DFT results

Formula, Space group, System, Theory, Remark, Result, experimental value
WNb2CN2, C2, -, DFT (PBEsol), -, density of states within about 0.2 eV of the Fermi energy 0.117 states/eV per atom; directionally averaged resistivity–mean free path product 50.42 10⁻¹⁶ Ω m², -
zinc-blende WN, -, -, DFT (PBE), -, density of states within about 0.2 eV of the Fermi energy 0.922 states/eV per atom; average electron speed at the Fermi level 4.845 10⁵ m/s, -
Ni4CuIn5, P4/m, -, DFT-LDA, -, density of states within about 0.2 eV of the Fermi energy 0.347 states/eV per atom, -
PdMoTe4, P-3m1, at 1.5 GPa, r2SCAN meta-GGA, -, density of states within about 0.2 eV of the Fermi energy 0.545 states/eV per atom, -
NaBiTe2, P4/mmm, -, DFT (PBEsol), doubtful, density of states within about 0.2 eV of the Fermi energy 0.266 states/eV per atom, -
ZrPt2Se6, P-3m1, -2.4% equibiaxial strain in (0001), rev-vdW-DF2, -, density of states within about 0.2 eV of the Fermi energy 0.147 states/eV per atom; strain energy 13.31 meV atom⁻¹; mean in-plane stress (negative in compression) -3.968 GPa, -
Tl3Al, P4/mmm, -, DFT (PBEsol), -, density of states within about 0.2 eV of the Fermi energy 0.450 states/eV per atom, -
HfTaSe4, -, ultrathin sheet, PBEsol+SOC, -, density of states within about 0.2 eV of the Fermi energy 0.381 states/eV per atom, -
Y2TlP3, P-6m2, on the lattice of Y2InP3, DFT (PBEsol), -, density of states within about 0.2 eV of the Fermi energy 0.274 states/eV per atom, -
Mo3Ir, Pm-3n, +1.2% biaxial strain in the (001) plane, DFT (PBEsol), -, density of states within about 0.2 eV of the Fermi energy 1.199 states/eV per atom; strain energy 8.027 meV atom⁻¹; mean in-plane stress (negative in compression) 6.875 GPa, -
half-Heusler NiMnSb, -, at 10 GPa, DFT (PBEsol), -, density of states within about 0.2 eV of the Fermi energy 0.266 states/eV per atom; average electron speed at the Fermi level 7.574 10⁵ m/s; spin polarization around the Fermi energy 66.28 %; largest atomic spin magnetic moment 3.529 μ_B; unscreened plasma energy averaged over polarisation directions 5.481 eV; directionally averaged resistivity–mean free path product 14.67 10⁻¹⁶ Ω m², "NiMnSb (F-43m): plasma energy 4.46 eV (film, 300 K, IR reflectance); NiMnSb (F-43m) at ambient pressure: ordered moment 3.79 μB (for Mn, 15 K, polarized neutron scattering)"
NiPt3Si4, Pm, +2% equibiaxial strain in (100), DFT (PBE), -, density of states within about 0.2 eV of the Fermi energy 0.312 states/eV per atom; strain energy 10.09 meV atom⁻¹; mean in-plane stress (negative in compression) 5.299 GPa, -
Nb3W2Mo2, Fmm2, +2.25% equibiaxial strain in (001), DFT-LDA, -, density of states within about 0.2 eV of the Fermi energy 0.658 states/eV per atom, -
CoNi4Cu5, P-6m2, at 20 GPa, DFT (PBE), -, density of states within about 0.2 eV of the Fermi energy 0.825 states/eV per atom; spin polarization around the Fermi energy -23.73 %; largest atomic spin magnetic moment 1.474 μ_B, -
TaGe2, P6222, -, optB88-vdW, -, density of states within about 0.2 eV of the Fermi energy 0.373 states/eV per atom, -
ordered In0.5Al0.5As, P-3m1, constrained to the GaAlAs2 lattice, DFT (PBEsol), -, density of states within about 0.2 eV of the Fermi energy 0.298 states/eV per atom; average electron speed at the Fermi level 6.839 10⁵ m/s, -
HgPSe2, R-3m, at 1 GPa, r2SCAN meta-GGA, -, density of states within about 0.2 eV of the Fermi energy 0.455 states/eV per atom; average electron speed at the Fermi level 7.178 10⁵ m/s, -
La2NiSiO6, P4/mmm, at 6 GPa, DFT (PBEsol), not the ground state, density of states within about 0.2 eV of the Fermi energy 0.149 states/eV per atom; spin polarization around the Fermi energy -57.78 %; largest atomic spin magnetic moment 0.408 μ_B, -
Ag2CuSn, P3m1, -, r2SCAN meta-GGA, doubtful, density of states within about 0.2 eV of the Fermi energy 0.303 states/eV per atom, -
CsCl-type TaMo, -, -, DFT (PBEsol), -, density of states within about 0.2 eV of the Fermi energy 0.581 states/eV per atom; average electron speed at the Fermi level 8.090 10⁵ m/s, -
HS, F-43m, -, DFT-LDA, -, density of states within about 0.2 eV of the Fermi energy 0.468 states/eV per atom; average electron speed at the Fermi level 7.140 10⁵ m/s; total energy with respect to the P41212 structure 722.5 meV atom⁻¹, -
Ni3Fe, R-3m, -2% uniaxial strain parallel to [11-20], DFT (PBEsol), -, density of states within about 0.2 eV of the Fermi energy 1.225 states/eV per atom; average electron speed at the Fermi level 2.698 10⁵ m/s; spin polarization around the Fermi energy -61.00 %; largest atomic spin magnetic moment 2.331 μ_B; strain energy 3.829 meV atom⁻¹; uniaxial stress (tension positive) -5.886 GPa, "unstrained Ni3Fe (phase not stated): ordered moment 2.97 μB (for Fe, ordered alloy, order about 0.9 assumed, neutron diffraction)"
CaMnSi, P4/nmm, +0.75% uniaxial strain parallel to [001], DFT-LDA, -, density of states within about 0.2 eV of the Fermi energy 0.751 states/eV per atom; spin polarization around the Fermi energy -4.47 %; largest atomic spin magnetic moment 1.885 μ_B, "unstrained CaMnSi (P4/nmm): ordered moment 3.3 μB (for Mn, roughly, by neutron diffraction)"
PtSe, Fm-3m, -, GFN1-xTB (tight binding), -, density of states within about 0.2 eV of the Fermi energy 0.597 states/eV per atom; average electron speed at the Fermi level 9.399 10⁵ m/s; total energy with respect to the P42/m structure 230.5 meV atom⁻¹, -
ordered Ta0.5Nb0.5Ga3, P4/mmm, -, DFT (PBEsol), -, density of states within about 0.2 eV of the Fermi energy 0.153 states/eV per atom; Voigt–Reuss–Hill shear modulus 95.13 GPa; modulus of elasticity (Hill average) 233.7 GPa; elastic tensor component C11 260.9 GPa; elastic tensor component C12 113.3 GPa; elastic tensor component C13 65.50 GPa, -
CaSc2NbO6, R32, -, DFT (PBE), -, density of states within about 0.2 eV of the Fermi energy 0.428 states/eV per atom, -
TaW4, R-3m, -, DFT (PBEsol), -, density of states within about 0.2 eV of the Fermi energy 0.383 states/eV per atom, -
ZrTiN2, P4/mmm, -0.5% uniaxial strain along [001], r2SCAN meta-GGA, -, density of states within about 0.2 eV of the Fermi energy 0.411 states/eV per atom, -
ordered W0.25Mo0.75N, P-3m1, -, DFT (PBEsol), -, density of states within about 0.2 eV of the Fermi energy 0.361 states/eV per atom, -
NbSnSe2Te2, P2/m, -, DFT-LDA, -, density of states within about 0.2 eV of the Fermi energy 0.443 states/eV per atom, -
Ni, -, -, DFT (PBE), -, density of states within about 0.2 eV of the Fermi energy 1.698 states/eV per atom; average electron speed at the Fermi level 2.841 10⁵ m/s; spin polarization around the Fermi energy -79.86 %; largest atomic spin magnetic moment 0.709 μ_B; Voigt–Reuss–Hill shear modulus 93.20 GPa; modulus of elasticity (Hill average) 240.7 GPa, "ordered moment 0.6 μB (fcc, for Ni, 0 K, neutron diffraction), shear modulus 79 GPa (soft-annealed), Young's modulus 207 GPa"
WCo3, P63/mmc, constrained to the WRu3 lattice, PW91, -, density of states within about 0.2 eV of the Fermi energy 0.898 states/eV per atom; spin polarization around the Fermi energy -9.06 %; largest atomic spin magnetic moment 0.625 μ_B, -